MnCoZn2 in P4/mmm | PET-OMat-S (machine-learned potential) | energy of formation -0.03 eV per atom
K2RuF6 in P-3m1 | DFT (r2SCAN) | density of states within about 0.2 eV of the Fermi level 0.583 states/eV per atom | spin polarisation near the Fermi level -100 % | largest spin moment on one atom 1.570 μB
body-centered cubic W, -1.5% uniaxial strain along [111] | SCAN+rVV10 | volume 15.5 Å³ per atom [lab value: unstrained W (Im-3m): volume 15.85 Å³/atom (298 K, diffraction)]
TiVS3Se in Pm | r2SCAN+rVV10 | energy of formation -1.27 eV per atom
Mg3CdZn2S6 in Cm | GW (G₀W₀@r2SCAN) | calculated smallest direct gap 4.051 eV
K2NaLaF6 in I4/m, +1.5% biaxial strain in the (001) plane | DFT (r2SCAN) | mean electron mass 0.57 electron masses
Nb3WAl2C2 in P3m1 | PET-OMat-S (machine-learned potential) | volume 14.5 Å³ per atom
Fe2Pt3Pd2 in C2/m, spins parallel | AM05 | largest spin moment on one atom 2.962 μB
ZrIrAs in P4/nmm | hybrid DFT (HSE06) | volume 19.8 Å³ per atom
Ga2Se3 in P61 | hybrid DFT (HSE06) | calculated band gap 1.96 eV [lab value: Ga2Se3 (phase not stated): band gap 2.0 eV]
BiAsTe in Pnma | DFT (PBEsol) | volume 28.4 Å³ per atom
Al5SiS4 in I4/m | DFT (PBEsol) | density of states within about 0.2 eV of the Fermi level 0.254 states/eV per atom
Zn3SSeTe in Imm2 | GLLB-SC | calculated band gap 1.96 eV
Co2CuNi2Al5 in Amm2 | DFT (r2SCAN) (remark: doubtful: it includes the strain energy of another functional's geometry) | energy of formation -0.53 eV per atom
ZrZn2Sb in I-4m2 | hybrid DFT (HSE06) | density of states within about 0.2 eV of the Fermi level 0.289 states/eV per atom | mean Fermi velocity 6.282 10⁵ m/s
Ti6NiS2 in P-62m | PET-OMat-S (machine-learned potential) | elastic constant C44 80.55 GPa | Poisson's ratio (Hill average) 0.270 | longitudinal speed of sound in a polycrystal 6.914 km/s | transverse speed of sound in a polycrystal 3.883 km/s | elastic Debye temperature 526.1 K